First-principles data

| Formula | Symmetry | Case | Method | Remark | Result | experiment |
|---|---|---|---|---|---|---|
| Mo<sub>3</sub>Ge<sub>2</sub>Si<sub>4</sub> | Fmm2, orthorhombic | - | MACE-MPA-0 (machine-learned potential) | - | bulk modulus 213 GPa | - |
| CuIr | P4/mmm, tetragonal | - | DFT (PBEsol) | without LO-TO splitting | highest zone-center phonon 254 cm⁻¹ | - |
| RbBr | Fm-3m, cubic | using the KBr cell parameters | DFT (PBE) | - | calculated band gap 4.66 eV | unstrained RbBr (rocksalt, Fm-3m): band gap = 7.4 eV |
| W3MoO12 | P4mm | at 8 GPa | DFT-LDA | - | volume 13.1 Å³ per atom | - |
| PtS2 | Pa-3 | - | DFT-LDA | doubtful: it includes the strain energy of another functional's geometry | energy relative to the octahedral (1T) structure 211.6 meV/atom | - |
| wurtzite SnC | P63mc | - | GW (G0W0 from PBE) | - | calculated band gap 1.23 eV | - |
| NbSe<sub>2</sub> | - | sheet, +1.5% in-plane biaxial strain | DFT-LDA | - | work function 5.83 eV | - |
| WSSe | - | sheet, uniaxial ΔL/L<sub>0</sub> = +3% along the in-plane direction orthogonal to a shortest lattice vector | DFT (PBEsol) | - | transverse strain in the plane -0.505 % | - |
| PdCoGeSi | Pm, monoclinic | - | PET-OMat-S (machine-learned potential) | - | shear modulus (Hill average) 64.61 GPa; Young's modulus (Hill average) 169.9 GPa | - |
| TeO<sub>2</sub> | P2<sub>1</sub>2<sub>1</sub>2<sub>1</sub>, orthorhombic | - | HSE06@PBE | - | calculated smallest direct gap 4.305 eV | TeO2 (alpha-TeO2 (paratellurite), P41212): smallest direct gap = 3.79 eV (powder, diffuse reflectance spectroscopy) |
| GaAl<sub>2</sub>Sb<sub>3</sub> | Imm2, orthorhombic | - | DFT (PBEsol) | without LO-TO splitting | highest zone-center phonon 314 cm⁻¹ | - |
| SrCu<sub>2</sub>B<sub>2</sub>O<sub>6</sub> | I4/mcm, tetragonal | - | PBEsol+D3(BJ) | not the ground state | magnetic moment 0.00 μB per atom | - |
| Al<sub>2</sub>InN<sub>3</sub> | Immm, orthorhombic | using the Sc<sub>2</sub>InN<sub>3</sub> cell parameters | DFT (PBE) | doubtful | mean electronic relative permittivity 8.884; long-wavelength refractive index (mean over directions) 2.981 | - |
| ScInAlN<sub>3</sub> | Imm2, orthorhombic | -1.5% axial strain in the [001] direction | DFT (PBE) | - | calculated smallest direct gap 2.039 eV | - |
| Sc<sub>2</sub>Nb<sub>2</sub>CN<sub>3</sub> | R-3m, rhombohedral | - | DFT (PBEsol) | - | volume 11.1 Å³ per atom | - |
| chalcopyrite ZnSnP2 | I-42d | - | revPBE+D3(BJ) | - | bulk modulus 75 GPa | bulk modulus = 69.4 GPa (chalcopyrite, 298 K) |
| Ge<sub>2</sub>ZrTiO<sub>6</sub> | P4/mmm, tetragonal | at 6 GPa | DFT (PBE) | - | change in volume -3.352 % | - |
| GaAlO<sub>3</sub> | R3, rhombohedral | - | DFT (PBE) | - | volume 9.4 Å³ per atom | - |
| ZrNb<sub>3</sub>Si<sub>2</sub>Ge<sub>2</sub> | Pmm2, orthorhombic | at 12 GPa | DFT (PBEsol) | - | density of states within about 0.2 eV of the Fermi level 0.487 states/eV per atom | - |
| VSn<sub>3</sub>S<sub>7</sub>Se | P3m1, trigonal | - | DFT-LDA | doubtful: it includes the strain energy of another functional's geometry | formation energy -0.55 eV per atom | - |
| Pb<sub>2</sub>ZrSnO<sub>6</sub> | P4/mmm, tetragonal | - | MACE-MPA-0 (machine-learned potential) | - | lowest optical phonon at the zone centre (negative if imaginary) -124.2 cm⁻¹ | - |
| AuCu3OS | R3m | - | DFT (PBE) | - | density 6.858 g/cm³; mean distance to the nearest neighbour 1.952 Å | - |
| AlCu | R-3m, rhombohedral | -2% (0001) biaxial strain | MACE-MPA-0 (machine-learned potential) | - | volume 13.3 Å³ per atom | unstrained AlCu (C2/m): volume = 14.03 Å³/atom (diffraction) |
| CdGeCl<sub>6</sub> | - | sheet, using the CdSiCl<sub>6</sub> cell parameters | SCAN | - | ionization energy 8.12 eV | - |
| ordered WSe<sub>1.5</sub>Te<sub>0.5</sub> | - | sheet | DFT (PBEsol) | doubtful | electron affinity 3.44 eV | - |
| NbW<sub>2</sub>TiSe<sub>8</sub> | P3m1, trigonal | - | PBE+D3(BJ) | - | formation energy -0.72 eV per atom | - |
| VP2O7 | P21/c | -2.4% biaxial strain in the (001) plane, other dimensions held | DFT (PBEsol) | - | largest spin moment on one atom 0.800 μB; energy relative to the unstrained cell 5.970 meV/atom; mean in-plane stress, positive in tension -2.966 GPa | - |
| BiMnS3 | C2/m | - | r²SCAN+rVV10 | - | magnetic moment 0.00 μB per atom | - |
| beta-SnSe | Cmcm, orthorhombic | +0.8% (010) biaxial strain | rev-vdW-DF2 | - | lowest optical phonon at the zone centre (negative if imaginary) -52.14 cm⁻¹ | - |
| VSn<sub>2</sub>S<sub>6</sub> | P-3m1, trigonal | -2% axial strain in the [11-20] direction | PBE+D3(BJ) | - | magnetic moment 0.11 μB per atom | - |
| ScTaNO | P-6m2, hexagonal | - | TPSS | doubtful: it includes the strain energy of another functional's geometry | formation energy -1.86 eV per atom | - |
| Ni<sub>3</sub>Ag<sub>3</sub>Sn<sub>2</sub> | P4mm, tetragonal | +4.5% shear, axes [110] and [001] | vdW-DF-cx | - | density of states within about 0.2 eV of the Fermi level 0.618 states/eV per atom; energy relative to the unstrained cell 5.272 meV/atom; shear stress 2.291 GPa | - |